Calculations on trigonal SP2O6F2 (P-3, trigonal) with PBEsol+D3(BJ) (remark: doubtful: it includes the strain energy of another functional's geometry) yield an E_form of -1.76 eV atom⁻¹.
With r²SCAN, we obtain for orthorhombic ordered Hf0.75Ti0.25Ir (Imm2, orthorhombic) an average nearest-neighbor distance around Hf (CN = 14) of 2.994 Å.
With HSE06+D3(BJ), we obtain for triclinic C6H4ClNO2 (P1, triclinic) (remark: without LO-TO splitting) an ω_max(Γ) of 3249 cm-1.
With rVV10, we obtain for Sr3Ca3Pt3Ag2Au (C2) (+2.4% biaxial strain in the (100) plane) an electronic density of states near the Fermi level (within about 0.4 eV) of 0.417 states/eV per atom.
With r²SCAN, we obtain for cubic Hf3TaCN3 (Pm-3m, cubic) an E_form of -1.58 eV atom⁻¹.
Calculations on monoclinic Sr4O3F2 (C2/m, monoclinic) with PBEsol+D3 yield a calculated E_g of 3.68 eV.
Calculations on tetragonal NaCaBN2 (I-4m2, tetragonal) with HSE06 yield a volume of 17.8 Å^3/atom.
Calculations on trigonal PtAg2CuAl4 intermetallic (P3m1, trigonal) with vdW-DF-C09 yield an electronic density of states near the Fermi level (within about 0.2 eV) of 0.183 states/eV per atom.
Calculations on cubic ZrMoZn4 intermetallic (F-43m, cubic) ((111) biaxial strain, ε = -0.5%) with PBEsol+DMFT yield a calculated E_g of 0.00 eV.
With r²SCAN, we obtain for tetragonal MgSc2SnN4 (magnesium scandium tin nitride) (I-42m, tetragonal) a volume of 14.3 Å^3/atom.
With LDA, we obtain for cubic BaSrAuP (barium strontium gold phosphide) (F-43m, cubic) a hole effective mass (harmonic mean over directions) of 0.206 m_0, a shear modulus (VRH average) of 27.25 GPa, a Young's modulus (Voigt–Reuss–Hill average) of 69.64 GPa, an elastic stiffness c11 of 100.2 GPa and an elastic stiffness c12 of 28.31 GPa.
Calculations on orthorhombic TaRhAl intermetallic (Imma, orthorhombic) (in the TaCuAl lattice) with MACE-MPA-0 (machine-learned potential) (remark: without LO-TO splitting) yield an ω_max(Γ) of 522 cm-1.
With PBEsol, we obtain for monoclinic K2LaBiTe4 (potassium lanthanum bismuth telluride) (P2/m, monoclinic) a lowest Γ-point phonon frequency excluding acoustic modes (imaginary reported as negative) of 32.58 cm-1, an average electronic part of the relative permittivity of 8.367 and a long-wavelength refractive index n_∞ averaged over polarisation directions of 2.893.
With PBEsol, we obtain for trigonal Mg2Cd4Se5Te (P3m1, trigonal) a lowest Γ-point phonon frequency excluding acoustic modes (imaginary reported as negative) of 19.62 cm-1.
Calculations on trigonal LiSnP (lithium tin phosphide) (P3m1, trigonal) with HSE06 (remark: doubtful: it includes the strain energy of another functional's geometry) yield an E_form of -0.33 eV atom⁻¹.
With PET-OMat-S (machine-learned potential), we obtain for zinc-blende cadmium selenide (under biaxial strain of -3% in the (110) plane, other dimensions fixed) an elastic strain energy of 18.14 meV/atom and a ⟨σ_∥⟩ (tension positive) of -3.447 GPa.
With HSE06, we obtain for orthorhombic Co3Pt3Ni2 intermetallic (Fmmm, orthorhombic) a magnetization M of 1.21 Bohr magnetons per atom.
With PET-OMAD-S (machine-learned potential), we obtain for rhombohedral Mg4HgS2Se3 (R3m, rhombohedral) an E_form of -1.08 eV atom⁻¹.
Calculations on rhombohedral In2Al2Sb3As (R3m, rhombohedral) with PBEsol yield an elastic stiffness c44 of 22.21 GPa, a Poisson's ratio (Voigt–Reuss–Hill average) of 0.290, a Vickers hardness predicted by an empirical model of 3.744 GPa, a longitudinal acoustic velocity (polycrystalline average) of 4.109 km/s, an aggregate shear-wave velocity V_S of 2.235 km/s and an elastic Debye temperature θ_D of 238.2 K.
Experiment gives ZrIrSb (F-43m) a smallest direct gap of 1.9 eV (powder, diffuse reflectance). Calculations on cubic ZrIrSb (zirconium iridium antimonide) (F-43m, cubic) with DD-RSH-CAM yield a calculated smallest direct gap of 2.268 eV.
Experiment gives GeSe (Pnma) a volume of 22.91 Å³/atom (diffraction). Calculations on rhombohedral germanium selenide (R-3m, rhombohedral) with rVV10 (remark: doubtful: it relaxed to a cell whose proportions differ from the given one's by over 8%) yield a volume of 25.4 Å^3/atom.
Calculations on monoclinic Mg3ZnSi2O8 (Cm, monoclinic) (+1% axial strain in the [001] direction) with rigid-ion Morse (force field) yield an elastic strain energy of 0.710 meV/atom and a σ (uniaxial, tension positive) of 2.443 GPa.
With LDA, we obtain for Pb4S3Se (Pmmm) a shear modulus (VRH average) of 33.78 GPa, a Young's modulus (Voigt–Reuss–Hill average) of 86.47 GPa, a Poisson's ratio (Voigt–Reuss–Hill average) of 0.280, a longitudinal acoustic velocity (polycrystalline average) of 3.692 km/s, an aggregate shear-wave velocity V_S of 2.041 km/s and an elastic Debye temperature θ_D of 229.4 K.
Calculations on PbSiGe2 (C2/m) with PBEsol yield a lowest Γ-point phonon frequency excluding acoustic modes (imaginary reported as negative) of 30.62 cm-1.